Calculated properties

ZB InP, at 2 GPa by DFT-PBEsol → hole mass (harmonic mean over directions) 0.131 m_e, shear modulus (Hill average) 32.11 GPa, Young's modulus (Hill average) 84.45 GPa, elastic constant C11 103.1 GPa, elastic constant C12 62.48 GPa; vs lab value: InP (F-43m) at ambient pressure: hole mass 0.56 m_e (300 K), shear modulus 34.3 GPa (isotropic average of measured elastic constants), Young's modulus 86 GPa, C11 101.1 GPa; InP (zinc blende, F-43m) at ambient pressure: C12 57.3 GPa (300 K)
Li2CN2 in I4/mmm by optB86b-vdW → hole mass (harmonic mean over directions) 1.139 m_e
zinc blende GaP by SCAN → hole mass (harmonic mean over directions) 0.217 m_e; vs lab value: hole mass 0.6 m_e (single value)
ilmenite-type MgGeO3 in R-3, at 4 GPa by GLLB-SC → hole mass (harmonic mean over directions) 2.477 m_e
rock salt BaS, +1% biaxial strain parallel to (001) by r2SCAN+D3(BJ) → hole mass (harmonic mean over directions) 0.598 m_e, energy relative to the unstrained cell 1.941 meV/atom, mean in-plane stress, positive in tension 1.095 GPa
cubic CaF2, -1.5% biaxial strain parallel to (001) by DFT-PBE → hole mass (harmonic mean over directions) 1.975 m_e, energy relative to the unstrained cell 3.533 meV/atom, mean in-plane stress, positive in tension -2.728 GPa
rock-salt SrO in Fm-3m, +1% biaxial strain in the (111) plane by GLLB-SC (remark: doubtful) → hole mass (harmonic mean over directions) 1.212 m_e
GaBP2 in P3m1, +2.4% biaxial strain in the (0001) plane by DFT-PBEsol → hole mass (harmonic mean over directions) 0.313 m_e, energy relative to the unstrained cell 13.65 meV/atom, mean in-plane stress, positive in tension 5.651 GPa
KO3Br in R3m, +1.2% biaxial strain parallel to (0001) by DFT (LDA) → hole mass (harmonic mean over directions) 1.565 m_e, energy relative to the unstrained cell 0.835 meV/atom, mean in-plane stress, positive in tension 0.699 GPa
HfSiC2 in P3m1, -2.4% [1-100] uniaxial strain, lateral dimensions fixed by DFT-PBEsol (remark: doubtful) → hole mass (harmonic mean over directions) 0.682 m_e
rock salt BaSe in Fm-3m by GLLB-SC → hole mass (harmonic mean over directions) 0.548 m_e
zinc-blende GaAs in F-43m, +3% uniaxial strain along [001] by GLLB-SC → hole mass (harmonic mean over directions) 0.077 m_e; vs lab value: unstrained GaAs (F-43m): hole mass 0.5 m_e (298 K)
zinc blende BAs, +3% biaxial strain parallel to (001) by DFT-PBEsol → hole mass (harmonic mean over directions) 0.211 m_e, shear modulus (Hill average) 118.7 GPa, Young's modulus (Hill average) 266.2 GPa, energy relative to the unstrained cell 22.18 meV/atom, mean in-plane stress, positive in tension 8.347 GPa; vs lab value: unstrained BAs (cubic, F-43m): Young's modulus 388 GPa (single crystal); unstrained BAs (zincblende, F-43m): shear modulus 128 GPa (single crystal, averaged)
InAlO3 in R3m by WC (remark: doubtful) → hole mass (harmonic mean over directions) 1.472 m_e
YScGa2N4 in P4mm, lattice fixed to that of YScIn2N4 by DFT-r2SCAN → hole mass (harmonic mean over directions) 0.329 m_e
NaNCO in R3m, +0.5% biaxial strain parallel to (0001) by DFT-r2SCAN → hole mass (harmonic mean over directions) 2.348 m_e, energy relative to the unstrained cell 0.007 meV/atom, mean in-plane stress, positive in tension 0.236 GPa
SrAlGeH in P3m1 by GLLB-SC → hole mass (harmonic mean over directions) 1.473 m_e
ScInN2 in P4/nmm by DFT-PBEsol → hole mass (harmonic mean over directions) 0.482 m_e, shear modulus (Hill average) 122.5 GPa, Young's modulus (Hill average) 303.7 GPa, elastic constant C11 375.7 GPa, elastic constant C12 79.76 GPa
BAlP2 in P3m1 by DFT-PBE → hole mass (harmonic mean over directions) 0.410 m_e
perovskite KZnF3 in Pm-3m by DFT-PBEsol (remark: doubtful) → hole mass (harmonic mean over directions) 1.084 m_e
B2PSb in R3m, -1.5% uniaxial strain along [0001] by DFT-PBEsol → hole mass (harmonic mean over directions) 0.252 m_e, shear modulus (Hill average) 110.8 GPa, Young's modulus (Hill average) 260.9 GPa, elastic constant C11 282.8 GPa, elastic constant C12 57.64 GPa
Ba2AlGaSi2H2 in Cm by DFT (LDA) → hole mass (harmonic mean over directions) 0.636 m_e, energy of mixing from BaGaSiH and BaAlSiH in the P3m1 structure 1.046 meV/atom
α-Zr2N2S, -1% biaxial strain parallel to (0001) by DFT (LDA) → hole mass (harmonic mean over directions) 0.406 m_e
LiPN2 in I-42d, at 20 GPa by revPBE → hole mass (harmonic mean over directions) 1.287 m_e
half-Heusler LiMgAs by LDA+SOC → hole mass (harmonic mean over directions) 0.272 m_e
CdInAlO4 in R3m by DFT-PBEsol → hole mass (harmonic mean over directions) 2.627 m_e, shear modulus (Hill average) 39.20 GPa, Young's modulus (Hill average) 108.8 GPa, elastic constant C11 218.3 GPa, elastic constant C12 120.5 GPa
cubic ZnTe, +0.5% biaxial strain parallel to (001) by WC → hole mass (harmonic mean over directions) 0.176 m_e; vs lab value: unstrained ZnTe (zincblende, F-43m): hole mass 0.68 m_e (300 K)
antifluorite Li2S in Fm-3m by DFT-PBEsol → hole mass (harmonic mean over directions) 0.698 m_e, shear modulus (Hill average) 33.62 GPa, Young's modulus (Hill average) 79.66 GPa, elastic constant C11 85.85 GPa, elastic constant C12 20.22 GPa
ScInAlN3 in P3m1 by DFT-PBE → hole mass (harmonic mean over directions) 0.704 m_e
cubic Rb2Se by DFT-PBEsol (remark: doubtful) → hole mass (harmonic mean over directions) 2.344 m_e
ZnO in F-43m by DFT-r2SCAN → hole mass (harmonic mean over directions) 0.512 m_e; vs lab value: ZnO (P63mc): hole mass 0.59 m_e (overall value)
rock salt NaBr by rSCAN → hole mass (harmonic mean over directions) 1.041 m_e